Simulation summary

Ni3FeSi2 (No. 164) (under 6 GPa pressure) was studied in PBE, where its volume equals 10.6 Å3/atom.
ZnLiF3 (No. 62) was studied in PBEsol, where its electron effective mass equals 0.54 mₑ.
cubic cesium lead bromide (No. 221) was studied in GW (G₀W₀@PBE), where its calculated direct band gap equals 2.728 eV.
Within WC, Al2LuLaO6 (No. 44) is found to have a volume of 10.5 Å3/atom.
Within PBE, Al2Mg2Sr (No. 8) is found to have a mean Sr-site bond distance (CN = 18) of 3.765 Å.
ordered InP0.25As0.75 (No. 121) was studied in LDA, where its ΔEf equals -0.22 eV per atom.
PtPdF8 (C2) (+0.5% uniaxial strain along [100]) was studied in PBE, where its volume equals 13.7 Å3/atom.
Within HSE06@PBE, AlB3N3P (No. 25) (under 1.5 GPa pressure) is found to have a calculated energy gap of 2.15 eV.
MnNi (No. 166) was studied in PBE (remark: doubtful), where its mean density of states in a window of roughly ±0.2 eV centred on EF equals 1.733 states/eV per atom and its mean Fermi velocity ⟨vF⟩ equals 2.661 10⁵ m/s.
Within PBE, InGaAsSb (No. 156) is found to have a volume of 29.9 Å3/atom.
Within PBEsol, zinc selenide (No. 186) is found to have a volume of 22.4 Å3/atom. When ZnSe (F-43m) is measured, the volume is 22.76 Å³/atom (diffraction).
Within LDA, CuGaNi8La2 (No. 187) is found to have a volume of 13.7 Å3/atom.
Within PBE, In6As5Sb (No. 6) is found to have a bulk modulus B0 of 46 GPa.
Within rev-vdW-DF2, Mo2W2SeTe7 (No. 156) is found to have a ΔEf of -0.17 eV per atom.
AlIn3SbAs3 (R3m) was studied in LDA (remark: doubtful: it includes the strain energy of another functional's geometry), where its ΔEf equals -0.20 eV per atom.
Within LDA, gallium arsenide is found to have a polycrystalline shear modulus in the Voigt-Reuss-Hill approximation of 44.91 GPa, an E_VRH of 112.2 GPa, a C11 of 116.4 GPa, a C12 of 53.73 GPa and a C44 of 57.16 GPa. Measurements on it find a shear modulus of 46.6 GPa, a Young's modulus of 120.4 GPa (zincblende, isotropic polycrystal average), a C11 of 118.8 GPa (single crystal, 293 K, ultrasonic), a C12 of 53.8 GPa (cubic, single crystal) and a C44 of 59.6 GPa (zincblende).
Cd3Pd (No. 221) was studied in vdW-DF2, where its volume equals 21.2 Å3/atom.
A sheet of SnGeSeTe (+1% uniaxial strain along a shortest lattice vector) was studied in rev-vdW-DF2, where its length of lattice vector a equals 4.239 Å, its lattice parameter b equals 4.558 Å, its mean nearest-neighbour distance equals 2.730 Å, its thickness d from the bottommost to the topmost atom equals 8.722 Å, its min. Ge–1NN distance equals 2.545 Å and its largest Ge–ligand distance in the first coordination shell equals 2.833 Å.
dyscrasite (Ag3Sb) (No. 25) (+1% [001] uniaxial strain) was studied in r2SCAN, where its volume equals 19.8 Å3/atom. Experimentally, unstrained Ag3Sb (Pmm2) has a volume of 18.69 Å³/atom (diffraction).
Within PBEsol, Ru4SiPd (P-6m2) is found to have a mean density of states in a window of roughly ±0.2 eV centred on EF of 1.583 states/eV per atom, an electron spin polarization in an energy window around EF of 2.44 % and a maximum local spin moment of 0.327 μB.
Within WC, scandia (No. 160) (-1% [1-100] uniaxial strain) is found to have a calculated direct band gap of 3.516 eV. In the lab, unstrained Sc2O3 (Ia-3) shows a band gap of 6.3 eV.
Within PBEsol, CoNiCu2 (P4mm) (remark: without LO-TO splitting) is found to have a maximum zone-center phonon frequency (no LO-TO splitting) of 291 1/cm.
tungsten diarsenide (No. 12) (with the lattice vectors of NbAs2) was studied in r2SCAN+rVV10, where its mean density of states in a window of roughly ±0.2 eV centred on EF equals 0.430 states/eV per atom.
Within GW (G₀W₀@PBE), α-cesium tin iodide is found to have a calculated energy gap of 0.85 eV.
Co2Ni3Si10 (Immm) (+2.25% shear strain between [100] and [001]) was studied in PBE, where its mean density of states in a window of roughly ±0.4 eV centred on EF equals 0.186 states/eV per atom, its E_strain equals 0.958 meV per atom and its shearing stress equals 1.056 GPa.
Co6TaTi (No. 123) (+3.6% axial strain along [100] at fixed cross-section) was studied in PBEsol, where its mean density of states in a window of roughly ±0.2 eV centred on EF equals 1.127 states/eV per atom.
Within PBE, Cr2CN (No. 123) (remark: not the ground state) is found to have a C12 of 210.5 GPa, a C13 of 124.7 GPa, a C33 of 396.2 GPa, a C44 of 105.8 GPa and a maximum local spin moment of 1.797 μB.
Within PBEsol, SnZnLi2Se4 (No. 82) (+1% (001) biaxial strain) is found to have a reciprocal of the direction-averaged inverse hole effective mass of 0.410 mₑ.
Within MACE-MPA-0 (machine-learned potential), SnAl2BaO6 (No. 123) (remark: without LO-TO splitting) is found to have a maximum zone-center phonon frequency (no LO-TO splitting) of 742 1/cm.
Within PBE, magnesium plumbide (No. 225) (-2% [110] uniaxial strain) (remark: without LO-TO splitting) is found to have a maximum zone-center phonon frequency (no LO-TO splitting) of 234 1/cm.
Within PET-OMat-S+D3(BJ) (machine-learned potential), Al2SeS (P-6m2) is found to have a C44 of 9.33 GPa and a Voigt-Reuss-Hill Poisson ratio ν_VRH of 0.254.
Mn2CaTe3 (No. 164) was studied in LDA (remark: not the ground state), where its net spin moment equals 1.52 μB/atom.